compound; symmetry; functional; remark; highest-frequency Γ mode without LO–TO splitting [cm-1]; measured
intermetallic AuIn2SnBi; P3m1; PET-OMat-S (machine-learned potential); without LO-TO splitting; 121; -
intermetallic AuAg2Sn4; C2/m; PBEsol; without LO-TO splitting; 148; -
intermetallic Y4Ni4Ga; C2/m; PBEsol; without LO-TO splitting; 246; -
K2SnAs2; Ibam; PBEsol; without LO-TO splitting; 231; -
ZrMo2Se8; P-3m1; rev-vdW-DF2; without LO-TO splitting; 359; -
zirconium ruthenium iron germanide (ZrRuFeGe); F-43m; PBEsol; without LO-TO splitting; 240; -
BaSrAu3Ge4As; Pmm2; SevenNet-0 (machine-learned potential); without LO-TO splitting; 167; -
nickel lead hydride (NiPbH6); R-3m; PBEsol; without LO-TO splitting; 1938; -
hafnium tantalum vanadium oxide (HfTaV2O6); R3; MACE-MPA-0 (machine-learned potential); "not the ground state; without LO-TO splitting"; 592; -
HfSiGe2O8; C2/m; PBEsol; without LO-TO splitting; 826; -
Sr2ScO3F; P4/nmm; PBEsol; without LO-TO splitting; 635; -
barium niobium boride (BaNbB4); P6/mmm; PET-OMat-S (machine-learned potential); without LO-TO splitting; 711; -
nickel cadmium arsenide (Ni5CdAs); P4/mmm; PET-OMat-S (machine-learned potential); without LO-TO splitting; 285; -
intermetallic YNiPb2; Cmcm; MACE-MPA-0 (machine-learned potential); without LO-TO splitting; 221; -
Ba2Si3O8; P21; r2SCAN+D3(BJ)-ATM; without LO-TO splitting; 1166; -
cobalt indium boride (Co3In2B2); Cmmm; MACE-MPA-0 (machine-learned potential); without LO-TO splitting; 720; -
intermetallic AlAg5Zn2; I4/mmm; PET-OMAD-S (machine-learned potential); without LO-TO splitting; 232; -
intermetallic Mn3FePd2; P4/mmm; MACE-MPA-0 (machine-learned potential); without LO-TO splitting; 214; -
boron nitride; F-43m; PBEsol; without LO-TO splitting; 1047; highest zone-centre phonon 1056 cm⁻¹ (zinc blende (cubic), Raman scattering)
PtCu2Al3; P-3m1; PET-OMat-S (machine-learned potential); without LO-TO splitting; 300; -
calcium cadmium phosphide (CaCd2P2); P-3m1; PBEsol; without LO-TO splitting; 254; -
Ag3BrI2; Imm2; PET-OMat-S (machine-learned potential); without LO-TO splitting; 116; -
intermetallic Ta3MoCo2Cu2; P4mm; SevenNet-l3i5 (machine-learned potential); without LO-TO splitting; 258; -
lanthanum lutetium indium oxide (La2Lu2In2O); I4/mmm; MACE-MPA-0 (machine-learned potential); without LO-TO splitting; 265; -